First-principles data

tetragonal V2Pd5Rh (#139)
functional: SevenNet-l3i5 (machine-learned potential)
remark: without LO-TO splitting
top optical phonon: 251 cm⁻¹

tetragonal Ca3Zn2Ga (#123), +1% (100) biaxial strain
functional: r2SCAN
remark: without LO-TO splitting
top optical phonon: 176 cm⁻¹

orthorhombic Au3TaSe2Te2 (#35)
functional: r2SCAN
remark: without LO-TO splitting
top optical phonon: 245 cm⁻¹

tetragonal Rh3Sn (#139), -3% (100) biaxial strain
functional: PBEsol
remark: without LO-TO splitting
top optical phonon: 247 cm⁻¹

hexagonal CuAlS2 (copper aluminum disulfide) (#194), +2.4% strain along [11-20], no Poisson relaxation
functional: GAM
remark: without LO-TO splitting
top optical phonon: 453 cm⁻¹
lab value: unstrained CuAlS2 (I-42d): highest zone-centre phonon 446 cm⁻¹ (single crystal, 300 K, Raman scattering)

orthorhombic ordered K0.5Li0.5CuBr2 (#23)
functional: r2SCAN
remark: without LO-TO splitting
top optical phonon: 303 cm⁻¹

tetragonal CaMo2O4 (#141), +2.4% uniaxial strain parallel to [100]
functional: HSE06
remark: without LO-TO splitting
top optical phonon: 594 cm⁻¹

tetragonal TaSc2Ru3 (#123), lattice parameters set to TaTi2Ru3 values
functional: r2SCAN
remark: without LO-TO splitting
top optical phonon: 364 cm⁻¹

Ti3Zn2Ga (P4/mmm), -1.5% biaxial strain in the (001) plane
functional: PBEsol
remark: without LO-TO splitting
top optical phonon: 269 cm⁻¹

Cs2Na2HfSe3S (P1)
functional: PBEsol
remark: without LO-TO splitting
top optical phonon: 365 cm⁻¹

trigonal B3PAsSb (#156)
functional: PBEsol
remark: without LO-TO splitting
top optical phonon: 774 cm⁻¹

trigonal ordered In0.25Al0.75Sb0.5P0.5 (#156), +1% uniaxial strain parallel to [1-100]
functional: PBEsol
remark: without LO-TO splitting
top optical phonon: 420 cm⁻¹